## Fe7IrMnNi5 (P4mm)
MACE-MPA-0 (machine-learned potential) results
modulus of rigidity (Hill average): 90.14 GPa
Young's modulus (Voigt–Reuss–Hill average): 231.8 GPa
elastic stiffness constant C11: 316.2 GPa
elastic stiffness constant C12: 75.96 GPa
elastic stiffness constant C13: 141.3 GPa
elastic stiffness constant C33: 273.7 GPa

## HfZrO4 (Pmmn), +0.5% uniaxial strain along [100]
SevenNet-0 (machine-learned potential) results
E_strained − E_unstrained: 0.174 meV/atom
applied uniaxial stress (σ > 0 for tension): 0.966 GPa

## paraelectric LiNbO3
rSCAN results
computed Eg^dir: 3.086 eV
experiment: LiNbO3 (R3c): smallest direct gap = 4.0 eV (single crystal, 298 K, direct transition)

## K2CuBiBr6 (Fm-3m)
PBEsol results
V/N: 33 Å^3/atom

## MnCdCu4Si2Se8 (Pm)
HSE06 results
maximum local spin moment: 4.446 Bohr magnetons

## In8TeS3Se4 (P3m1), uniaxial strain ε = +1% along [1-100]
PBE+D3(BJ) results
E_strained − E_unstrained: 0.479 meV/atom
applied uniaxial stress (σ > 0 for tension): 0.539 GPa

## SnSi5C6 (P3m1)
PET-OMat-S (machine-learned potential) results
elastic stiffness constant C44: 135.5 GPa
isotropic Poisson ratio (VRH): 0.169
Vickers hardness HV from an empirical formula: 23.52 GPa
longitudinal acoustic velocity (polycrystalline average): 9.865 km/s
transverse acoustic velocity vT in polycrystalline form: 6.227 km/s
Debye temperature (elastic): 906.1 K

## W3NbS7Se (P3m1), +2% equibiaxial strain in (0001)
GFN1-xTB (tight binding) results
computed bandgap: 0.0 eV

## SnGe2Si3N8 (Pm), uniaxial strain ε = +2% along [001]
PET-OMat-S (machine-learned potential) results
V/N: 12 Å^3/atom

## Cu2O (Pn-3m), +3% biaxial strain parallel to (111), zero out-of-plane strain
PBE0 results
computed Eg^dir: 2.564 eV
experiment: unstrained Cu2O (cuprite, Pn-3m): band gap = 2.17 eV

## MgAg2In (Fm-3m), uniaxial strain ε = -4.5% along [111]
r2SCAN results
remark: doubtful: the k-mesh, or the interpolation on it, may be too coarse
electronic density of states near the Fermi level (within about 0.2 eV): 0.203 states/eV per atom
Fermi-surface average of vF: 14.13 10⁵ m/s

## ordered Ge0.375Si0.625 (Amm2), +2% equibiaxial strain in (100)
PBEsol results
remark: without LO-TO splitting
highest-frequency Γ mode without LO–TO splitting: 466 cm^-1

## MnCdB4H16 (Cmm2), in the MgCdB4H16 lattice
PBEsol results
total magnetic moment per atom: 0.2 μ_B/atom

## LuAlP2 (P3m1)
WC results
formation enthalpy: -0.7 eV atom⁻¹

## Sn2SeTe (R-3m), at 1.5 GPa
PBEsol results
lowest zone-center optical phonon frequency (negative if imaginary): 51.75 cm^-1

## PbCdTe2 (R3m)
LDA results
electron band mass: 0.40 m_e

## PtAsF, two-dimensional structure
LDA results
remark: doubtful
E_vac − E_CBM: 4.5 eV

## PbHgS2 (R-3m)
PET-MAD-S 1.6 (machine-learned potential) results
V/N: 24 Å^3/atom

## BaCaHfTiO6 (I-4), -4.5% equibiaxial strain in (001)
LDA results
(001) out-of-plane strain: 3.543 %

## GaSe, two-dimensional structure
PBEsol results
a: 3.741 Å
mean nearest-neighbour distance: 2.445 Å
z_max − z_min of the atomic positions: 4.783 Å

## Sc2CuGeN4 (P-6m2)
PBE results
formation enthalpy: -0.5 eV atom⁻¹

## BiTeCl, two-dimensional structure, uniaxial ε = +0.8% along the shortest lattice translation
PBEsol results
remark: doubtful
E_vac − E_CBM: 4.1 eV

## VN (P63/mmc)
r2SCAN results
V/N: 9 Å^3/atom
experiment: VN (Fm-3m): volume = 8.82 Å³/atom (293 K, diffraction)

## AlBP2 (R3m), under 3 GPa
PET-OMat-S (machine-learned potential) results
V/N: 16 Å^3/atom

## Ta5N6 (P63/mcm), uniaxial strain ∥ [11-20]: +1%, transverse dimensions constant
PBE results
remark: doubtful
electronic density of states near the Fermi level (within about 0.4 eV): 0.282 states/eV per atom

## MnFe4Pt2Ni3 (Pm)
r2SCAN results
total magnetic moment per atom: 1.8 μ_B/atom

## K2TaAsO6 (Fm-3m)
PET-OMAD-S (machine-learned potential) results
V/N: 12 Å^3/atom

## PbHg2ZnTe4 (Amm2)
MACE-MPA-0 (machine-learned potential) results
ω_max(Γ) of the simulation cell: 146.7 cm^-1
configurational energy (Pmm2 ordering taken as zero): 17.19 meV/atom

## BiMnO3 (P4mm), under 6 GPa
PBEsol results
electronic density of states near the Fermi level (within about 0.2 eV): 0.303 states/eV per atom
spin polarization around the Fermi energy: -25.04 %
maximum local spin moment: 3.271 Bohr magnetons
experiment: BiMnO3 (monoclinic perovskite, C2) at ambient pressure: ordered moment = 3.2 μB (for Mn, 20 K, neutron powder diffraction)

## CaF2-type CoSi2, +1.5% equibiaxial strain in (001)
GFN1-xTB (tight binding) results
E_strained − E_unstrained: 3.128 meV/atom
average of the two in-plane principal stresses (tension taken as positive): 2.400 GPa

## CdSn2ZnO4 (P4mm)
PBE+D3 results
remark: doubtful: the gap is so narrow that the bands may be crossed or inverted
computed bandgap: 0.1 eV

## LiIrIn2 (Fm-3m)
r2SCAN results
formation enthalpy: -0.4 eV atom⁻¹